Simulation summary

AlInN₄Sc₂ [Pmmm] by MACE-MPA-0 (machine-learned potential) -> K_0 203 GPa
chalcopyrite CuGaSe₂ [I4̄2d] by SevenNet-l3i5 (machine-learned potential) -> mean atomic volume 22.6 Å³ per atom [expt.: volume = 21.76 Å³/atom (293 K, diffraction)]
AlW₂ [Fmmm] by DFT (r2SCAN) -> electronic density of states near the Fermi level (within about 0.2 eV) 0.493 states/eV per atom, mean Fermi speed 5.937 10⁵ m/s
CdPbSTe [R3m], point defect As_S, with 14.3% arsenic by DFT-PBE -> calculated HOMO-LUMO energy gap ΔE_HL 0.000 eV
NiTh, (100) slab, approximately 14 Å thick, with Hf on the outermost Th sites by DFT (LDA) -> workfunction 3.54 eV
Li₂N₄Na₂NbSc [Pm] by PW91 -> calculated band gap 0.96 eV
InPS₄ [I4̄], point defect V_In⁰, cell size N_atoms = 30 by DFT-PBE -> M_tot per cell 0.999 μ_B, max. atomic spin moment m_s 0.233 μ_B
2H-SiC [P63mc], (10-10) surface, 10.7 Å film, hydrogen-capped by HSE06@PBE -> calculated band gap 3.74 eV [expt.: bulk SiC (2H, P63mc): band gap = 3.2 eV]
thortveitite-type In₂O₇Si₂ by PBE+D3(BJ) -> formation enthalpy -2.25 eV/atom
B1 PbS, point defect Fᵢ⁰, sulfur-rich, 32 atoms/cell by SevenNet-0 (machine-learned potential) -> defect formation energy -2.29 eV
B1 CdS, (1 1 0) surface plane, 17.2 Å slab by DFT-PBEsol -> workfunction 5.04 eV [expt.: CdS (wurtzite, P63mc): work function = 4.4 eV (n-type)]
Al₄N₅Y [C2/m], (1 0 0) surface plane, 4.3 Å slab by DFT (r2SCAN) -> workfunction 5.13 eV
Ag₂Ga₂SSe₃ [C2] by DFT (LDA) -> mean atomic volume 22.8 Å³ per atom
Al₃As₄Ga₃P₂ [P3m1] by DFT (r2SCAN) -> calculated widest gap in the density of states around E_F 1.478 eV, calculated HOMO-LUMO energy gap ΔE_HL 1.478 eV
BaH2 [Pnma], (001) surface, 15.5 Å film by DFT-PBEsol -> CBM depth below vacuum 1.18 eV
beta-BFe, (0 1 0) surface plane, 7.4 Å slab by DFT (r2SCAN) -> total magnetic moment per atom 0.98 Bohr magnetons per atom